Computed values

Task: estimate the PET-OMAD-S (machine-learned potential) result for the Cs-K-Mg-Pb compound CsKMgPb (Ama2) (remark: without LO-TO splitting).
Answer: highest zone-center phonon frequency 279 cm-1

Experiment gives unstrained P4S9 (P21/c) a volume of 25.03 Å³/atom (diffraction).
Q: What does rVV10 give for tetraphosphorus nonasulfide (P4S9) (P21/c) (uniaxial strain ∥ [100]: -2%)?
A: The volume is 24.6 Å³/atom.

Q: What does PET-OMat-S (machine-learned potential) give for TlAgMnSnI6 (R3)?
A: The formation energy is -0.54 eV/atom.

Q: What does HISS give for Ca2Y4Au4ZnAgIn6 (Imm2)?
A: The calculated band gap is 0.00 eV.

Task: estimate the r2SCAN result for tantalum(IV) oxide (TaO2) (I41/a) (strained +4.5% in shear between [110] and [001]).
Answer: lowest optical phonon at the zone centre (negative if imaginary) 54.75 cm⁻¹

Task: estimate the PBEsol result for ScInSi2O7 (Imma) (-1% isotropic strain within the (001) plane).
Answer: hole mass (harmonic mean over directions) 1.101 m_e, energy relative to the unstrained cell 3.405 meV/atom and mean in-plane stress, positive in tension -5.482 GPa

Task: estimate the LAK result for Sr4TiGeO8 (Cmmm) (using the Sr4SiGeO8 cell parameters) (remark: doubtful).
Answer: mean electron effective mass 1.70 m_e

Task: estimate the r2SCAN result for the Pd-Ni compound Pd2Ni (Pnma) (magnetic ordering: ferromagnetic).
Answer: density of states within about 0.4 eV of the Fermi level 1.103 states/eV per atom, spin polarisation near the Fermi level -62.27 % and largest spin moment on one atom 0.987 μB

Q: What does PBEsol give for lithium lanthanum ruthenium oxide (LiLa2RuO6) (C2/m) ((001) in-plane biaxial strain of -3.6%, no out-of-plane cell relaxation)?
A: The net magnetic moment is 0.30 μB/atom.

Task: estimate the r2SCAN result for cesium potassium silver arsenide (Cs3KAg2As2) (Pm) (using the Cs3KAg2P2 cell parameters).
Answer: hole mass (harmonic mean over directions) 1.691 m_e, shear modulus (Hill average) 8.85 GPa, Young's modulus (Hill average) 23.66 GPa, Poisson's ratio (Hill average) 0.338 and longitudinal speed of sound in a polycrystal 2.694 km/s

Q: What does HSE06 give for In4GaP3As2 (Imm2) (+2% biaxial strain in the (001) plane, other dimensions held)?
A: The calculated smallest direct gap is 0.774 eV, the energy relative to the unstrained cell is 10.53 meV/atom and the mean in-plane stress, positive in tension is 3.083 GPa.

Q: What does r2SCAN give for the W-Co-Al compound W3Co2Al3 (P-62m) (-1.2% isotropic strain within the (11-20) plane)?
A: The density of states within about 0.2 eV of the Fermi level is 0.601 states/eV per atom, the energy relative to the unstrained cell is 3.562 meV/atom and the mean in-plane stress, positive in tension is -3.087 GPa.

Task: estimate the PBEsol result for TiPd2NiGe2 (P-4m2) (on the lattice of ZrPd2NiGe2).
Answer: density of states within about 0.2 eV of the Fermi level 1.051 states/eV per atom

Task: estimate the r2SCAN result for Mn2Pt3Pd3 (P1).
Answer: net magnetic moment 0.00 μB/atom

Task: estimate the r2SCAN result for Sr3TiFe2O9 (P4/mmm) (+1.6% uniaxial strain along [110]).
Answer: net magnetic moment 0.53 μB/atom

In experiments on CuF2 (monoclinic distorted rutile, P21/c), the ordered moment is 0.75 μB (for Cu, neutron powder diffraction).
Q: What does r²SCAN+D3(BJ)+SOC give for cupric fluoride (CuF2) (Cmce) (remark: not the ground state)?
A: The largest spin moment on one atom is 0.773 μB and the largest orbital moment on one atom, in size is 0.080 μB.

Q: What does r2SCAN give for lanthanum copper nitride (La3CuN3) (P4/mmm)?
A: The density of states within about 0.2 eV of the Fermi level is 0.206 states/eV per atom, the shear modulus (Hill average) is 63.09 GPa, the Young's modulus (Hill average) is 161.2 GPa, the elastic constant C11 is 199.7 GPa, the elastic constant C12 is 79.12 GPa and the elastic constant C13 is 66.25 GPa.

Task: estimate the r2SCAN result for Si3CSe8 (C2).
Answer: calculated smallest direct gap 1.950 eV

Task: estimate the r2SCAN result for the Co-Pd-Ru compound Co6PdRu (Pmm2).
Answer: net magnetic moment 1.48 μB/atom

Task: estimate the r²SCAN+D3(BJ) result for C26H18Se2 (P-1).
Answer: calculated smallest direct gap 2.086 eV

Task: estimate the r2SCAN result for Co2CuIn2 (I4/mmm) (-1.2% uniaxial strain along [100]).
Answer: net magnetic moment 0.70 μB/atom

Q: What does r2SCAN give for Sn2SeO5 (P-421c)?
A: The hole mass (harmonic mean over directions) is 1.817 m_e.

Task: estimate the PBEsol result for Ga5N3As2 (R3m).
Answer: formation energy -0.17 eV/atom

Q: What does PBEsol give for BaAgAlF6 (P312) (at 3 GPa)?
A: The mean electron effective mass is 0.58 m_e.

Q: What does r2SCAN give for lithium silver lead sulfide (LiAgPb2S3) (Cm)?
A: The static dielectric constant is 68.2.

Task: estimate the SevenNet-l3i5 (machine-learned potential) result for the Ti-Co-Cu compound Ti6CoCu (I4/mmm).
Answer: volume 15.5 Å³/atom

Q: What does r²SCANh give for tin tetrafluoride (SnF4) (C2/c)?
A: The calculated smallest direct gap is 5.217 eV.

Task: estimate the PBEsol+U result for UAu2Si2 (P4/nmm) (remark: not the ground state).
Answer: net magnetic moment 0.52 μB/atom

Task: estimate the PBEsol result for vanadium nickel silicide (VNi2Si3) (I-42d).
Answer: formation energy -0.40 eV/atom

Q: What does MS2 give for platinum telluride (Pt2Te) (P63/mmc) (remark: doubtful: it includes the strain energy of another functional's geometry)?
A: The formation energy is -0.18 eV/atom.

Q: What does r2SCAN give for uranium rhenium boride (UReB3) (P63/mmc) (+2.4% isotropic strain within the (0001) plane)?
A: The density of states within about 0.2 eV of the Fermi level is 0.753 states/eV per atom, the energy relative to the unstrained cell is 25.12 meV/atom and the mean in-plane stress, positive in tension is 14.05 GPa.

Q: What does MACE-MPA-0 (machine-learned potential) give for cobalt rhenium arsenide (CoReAs2) (P63/mmc)?
A: The elastic constant C44 is 110.3 GPa and the Poisson's ratio (Hill average) is 0.398.